First-principles data

compound & case & theory & cell volume per atom [A^3/atom] & expt. \\
\hline
monoclinic strontium zinc tungstate & +1% equibiaxial strain in (001) & MACE-MPA-0 (machine-learned potential) & 13.2 & unstrained Sr2ZnWO6 (P21/c): volume = 12.52 Å³/atom (diffraction) \\